[mBEEF] PtAuAg2 (Pmm2), (110) surface plane, 9.2 Å film (remark: doubtful: it includes the strain energy of another functional's geometry): specific surface energy = 0.85 J/m2
[PET-OMat-S (machine-learned potential)] LaRuIn5 (P4/mmm), neutral vacant In site (VIn) (12-fold site), 28-atom cell, from the pure elements: ΔEf = 1.37 eV
[r²SCAN] BaCaAs2 (P-6m2), (11-20) surface, 9.5 Å film: work function = 2.57 eV
[LDA] K2CdSiTe4, (100)-oriented slab, about 13 Å thick (on the ordered crystal's own axes), with S for the outermost Te: ionisation energy = 5.15 eV
[r2SCAN+D3(BJ)-ATM] zirconium diselenide (R-3m), 2D slab, 4 layers: ionisation energy = 5.95 eV [measured: ZrSe2 (P-3m1): ionisation energy 6.12 eV (single crystal, (001) face, photoemission)]
[r2SCAN-L] Zr7Te (Fm-3m), P incorporated on the Te sublattice (PTe), 1 in 4: D(E) averaged from about 0.4 eV below to about 0.4 eV above EF = 1.197 states/eV per atom
[r2SCAN+D3(BJ)] Mg3H4Si2O9 (P31m), sheet, 2 layers: cleavage energy Ecl = 0.99 J/m2
[PET-OMat-S (machine-learned potential)] ScFeC2 (P4/nmm), Ni incorporated on the Fe sublattice (NiFe), 1 in 8: ΔE_sub = -0.12 eV
[GGA-PBEsol] MgZr2 (C2/m), (10-11) surface plane, 10.9 Å film: calculated band gap Eg = 0.00 eV
[rVV10] Mg3Sn5O8 (Pm), neutral vacant Sn site (VSn) (site 5 of 5), 32-atom cell, from the pure elements: ΔEf = 2.19 eV
[HSE06] Pd5ZnBi (P4/mmm), P substituting for Bi, 1 in 4: ΔE_sub = -0.29 eV
[GGA-PBEsol] indium monosulfide (Pnnm), Zr incorporated on the In sublattice (ZrIn), 1 in 16: calculated HOMO-LUMO gap = 0.000 eV, calculated width of the largest electronic gap close to EF = 0.366 eV [measured: undoped InS (orthorhombic, Pnnm): band gap 1.9 eV]
[HSE06] 3R-lithium titanium disulfide (R-3m), Br incorporated on the S sublattice (BrS), 5.56% Br (remark: doubtful: the cell isn't fully relaxed): D(E) averaged from about 0.4 eV below to about 0.4 eV above EF = 0.174 states/eV per atom
[LDA] Mg2C3 (C2/m), (100) surface, 4.7 Å film (remark: doubtful: it includes the strain energy of another functional's geometry): specific surface energy = 1.57 J/m2
[HSE06] Au9Ga2Bi (P6/mmm), Cd incorporated on the Ga sublattice (CdGa), 1 in 6 (remark: doubtful: it relaxed to a cell whose proportions differ from the given one's by over 8%): D(E) averaged from about 0.4 eV below to about 0.4 eV above EF = 0.243 states/eV per atom
[HISS] In3GaN2As2 (Cm), (010) surface plane, 3.8 Å film: calculated minimum direct band gap = 2.914 eV
[vdW-DF-cx] MgZn6Te7 (R3m), neutral Te interstitial (Te_i), 42-atom cell, from the pure elements (remark: doubtful: it includes the strain energy of another functional's geometry): ΔEf = 1.88 eV
[PBEsol+DMFT] WMoSe2Te2 (P-3m1): max. long-lived d moment (PM state) = 0.046 μB, maximum instantaneous local moment of a d shell = 1.774 μB
[optB86b-vdW] Y3NiZn2Al3 (P-62m), (10-10) surface plane, 12.0 Å film: calculated band gap Eg = 0.00 eV
[GGA-PBEsol] CaPdMnGe2 (I-4m2), (100) surface, 6.2 Å film: D(E) averaged from about 0.2 eV below to about 0.2 eV above EF = 0.607 states/eV per atom, spin polarization near the Fermi level = -6.33 %, max. atomic spin moment ms = 3.339 μB
[LDA] LaNi3PtGa6 (Amm2) (remark: doubtful: it includes the strain energy of another functional's geometry): LaPt4Ga6–LaNi4Ga6 mixing energy (P-6m2 endmembers as reference) = -2.988 meV/atom
[TASK] Ca3Fe3Si2SbO14 (P321), neutral Sb-on-Fe antisite (SbFe), 46-atom cell (remark: not the ground state): total spin magnetic moment of the cell = 23 μB, max. atomic spin moment ms = 4.075 μB
[HSE03] Ca2PdAl3 (P63/mmc), (10-10) surface plane, 9.7 Å film (remark: doubtful: it includes the strain energy of another functional's geometry): specific surface energy = 0.85 J/m2
[r2SCAN+rVV10] Zr2CoNiSb2 (I-42d): mean atomic volume = 18.6 Å³ per atom